DFT results

crystal & symmetry & system & expt. & theory & remark & result \\
\hline
Mg2YSbO6 & R3 & - & - & PBEsol & - & computed lowest direct bandgap 3.602 eV \\
BaCu2O2 & I41/amd & +3% biaxial strain in the (001) plane & unstrained BaCu2O2 (I41/amd): a = 5.722, c = 10.064 Å (diffraction) & r²SCAN & - & a-axis lattice constant 5.897 angstrom; theoretical density 5.768 g/cm^3; avg. NN distance r$_{NN}$ 1.985 angstrom; distance from Ba to its farthest first-shell neighbor 2.952 angstrom; lattice strain Δd/d$_{0}$ of the (001) planes -2.427 % \\
Cs2InBiI6 & R3 & - & - & LC-ωPBE & - & computed energy gap 6.4 eV \\
Pb3HgTe4 & P4/mmm & - & - & PBEsol & - & ΔE$_{f}$ -0.3 eV per atom \\
triclinic C$_{6}$H$_{5}$IN$_{2}$ & P$\bar{1}$, triclinic & at 4 GPa & - & HSE06+D3 & - & computed lowest direct bandgap 2.168 eV \\
delafossite PdCoO$_{2}$ & R$\bar{3}$m, rhombohedral & +2% uniaxial strain along [0001] & - & PBEsol & - & cell volume per atom 10 A^3/atom \\
RhCo2Pt2 & C2/m & - & - & r²SCAN & - & average Co-site bond length (12 nearest neighbors) 2.668 angstrom \\
hexagonal Ti-Ag-Ga compound TiAgGa & P6$_{3}$/mmc, hexagonal & +1.5% biaxial strain in the (0001) plane & - & r²SCAN & doubtful & strain energy 5.900 meV atom⁻¹ \\
WMo3CrC5 & Amm2 & - & - & MS-PBEl & - & N(E) within ~0.2 eV of E$_{F}$ 0.223 states/eV per atom \\
CrZn12 & Im-3 & on the lattice of CrAl12 & - & HSE12s & - & N(E) within ~0.4 eV of E$_{F}$ 0.305 states/eV per atom; spin polarization near E$_{F}$ 4.09 %; max. atomic spin moment m$_{s}$ 4.040 μB \\
hexagonal Ta-Cu compound TaCu$_{5}$ & P$\bar{6}$2m, hexagonal & +3% uniaxial strain along [0001], other dimensions held & - & r²SCAN & - & computed energy gap 0.0 eV \\
rhombohedral zirconium molybdenum carbide (Zr$_{3}$MoC$_{4}$) & R$\bar{3}$m, rhombohedral & - & - & HSE06 & - & ΔE$_{f}$ -0.7 eV per atom \\
trigonal Co-In compound Co$_{2}$In$_{3}$ & P$\bar{3}$m1, trigonal & - & - & GAM & - & magnetic moment per atom 0.4 μB/atom \\
hexagonal manganese zinc germanide (Mn$_{3}$ZnGe$_{2}$) & P6/mmm, hexagonal & - & - & r²SCAN & doubtful & orbital contribution to the magnetic moment of the most magnetic element 0.003 μB \\
orthorhombic V-Co compound V$_{5}$Co & Cmmm, orthorhombic & +0.75% biaxial strain in the (001) plane & - & PET-OMat-S (machine-learned potential) & - & cell volume per atom 13 A^3/atom \\
monoclinic C$_{5}$FeO$_{5}$ & C2/c, monoclinic & - & - & r2SCAN+D3(BJ) & doubtful & directional harmonic mean hole mass ⟨1/m$_{h}$*⟩⁻¹ 6.370 m_0 \\
monoclinic Co-Ir-Ni-Cu compound CoIrNi$_{2}$Cu$_{2}$ & C2/m, monoclinic & - & - & LDA & - & N(E) within ~0.2 eV of E$_{F}$ 1.226 states/eV per atom; spin polarization near E$_{F}$ -45.17 %; max. atomic spin moment m$_{s}$ 1.600 μB \\
rhombohedral rubidium molybdenum tungsten chloride (Rb$_{2}$MoWCl$_{12}$) & R$\bar{3}$m, rhombohedral & +3% biaxial strain in the (0001) plane & - & r²SCAN & - & a-axis lattice constant 9.821 angstrom; lattice constant c 17.02 angstrom; theoretical density 3.069 g/cm^3; avg. NN distance r$_{NN}$ 2.470 angstrom; minimum first-shell distance around Cl 2.317 angstrom; distance from Cl to its farthest first-shell neighbor 2.358 angstrom \\
NaHS & P4/nmm & - & - & r2SCAN+D3(BJ) & - & cell volume per atom 18 A^3/atom \\
Rb2PbGe2Te4 & C2/m & - & - & r²SCAN & - & ΔE$_{f}$ -0.6 eV per atom \\
trigonal sodium lithium actinium phosphide (NaLi$_{2}$AcP$_{2}$) & P$\bar{3}$m1, trigonal & +0.8% uniaxial strain along [0001] & - & HSE12 & - & onset of the high-absorption region (α ≥ 10/μm) 2.306 eV; reflectance (589 nm) 30.42 %; 589 nm refractive index 3.456; Im(ñ) at 589 nm 0.117; 193 nm refractive index 2.277; Im(ñ) at 193 nm 2.537 \\
monoclinic Pb$_{6}$Zn$_{4}$Se$_{4}$TeS$_{5}$ & Pm, monoclinic & - & - & PET-MAD-S 1.6 (machine-learned potential) & - & ΔE$_{f}$ -0.7 eV per atom \\
orthorhombic Ti-Mo-Cu compound Ti$_{6}$MoCu & Cmmm, orthorhombic & - & - & EAM (force field) & - & energy per atom referenced to the I4/mmm atomic arrangement -24.91 meV atom⁻¹ \\
monoclinic MgHfSi$_{2}$O$_{7}$ & C2, monoclinic & - & - & sX-LDA & - & computed lowest direct bandgap 6.384 eV; median optical transition energy E$_{med}$ 12.89 eV \\